Calculated properties

PBEsol run on orthorhombic CaBa [Pmmn] finished: cell volume per atom = 47.8 Å³ per atom
MACE-MPA-0 (machine-learned potential) run on orthorhombic Ta2MgS6 [Imm2] finished: cell volume per atom = 22.0 Å³ per atom
SevenNet-0 (machine-learned potential) run on monoclinic Al3Ga2O8 [C2/m], under biaxial strain of -2% in the (010) plane finished: cell volume per atom = 9.8 Å³ per atom
MS-B86bl run on magnesium aluminum oxide spinel, under biaxial strain of -2.4% in the (111) plane finished: cell volume per atom = 9.3 Å³ per atom; vs lab value: unstrained MgAl2O4 (Fd-3m): volume = 9.42 Å³/atom (diffraction)
LDA run on rhombohedral Zn4S2SeTe [R3m] finished: cell volume per atom = 21.5 Å³ per atom
PBEsol run on tetragonal CoRuY4 [I422] finished: cell volume per atom = 22.9 Å³ per atom
OFR2 run on orthorhombic strontium peroxide (SrO2) [Cmcm], under biaxial strain of -1% in the (001) plane finished: cell volume per atom = 16.8 Å³ per atom; vs lab value: unstrained SrO2 (I4/mmm): volume = 13.76 Å³/atom (diffraction)
r2SCAN run on tetragonal RbCs3S2 [P-4m2], under an applied pressure of 0.5 GPa finished: cell volume per atom = 42.5 Å³ per atom
SOGGA11 run on trigonal SnIn2STe2 [P3m1] finished: cell volume per atom = 26.9 Å³ per atom
GAM run on orthorhombic TiZr2HfN4 [Pmmm] finished: cell volume per atom = 11.6 Å³ per atom
PET-MAD-S 1.6 (machine-learned potential) run on orthorhombic mercuric sulfide (HgS) [Pmmn] finished: cell volume per atom = 28.5 Å³ per atom; vs lab value: HgS (F-43m): volume = 25.05 Å³/atom (diffraction)
MACE-MPA-0 (machine-learned potential) run on orthorhombic Ag5Ni [Cmmm] finished: cell volume per atom = 16.8 Å³ per atom
r2SCAN run on tetragonal EuLaBa10 [I4/mmm] finished: cell volume per atom = 60.7 Å³ per atom
HISS run on MgInZr8Au2 [I4/mmm] finished: cell volume per atom = 22.0 Å³ per atom
r2SCAN run on orthorhombic ZnCa [Cmcm] finished: cell volume per atom = 26.1 Å³ per atom
LDA run on orthorhombic Al2InAs3 [Pmn21] finished: cell volume per atom = 23.9 Å³ per atom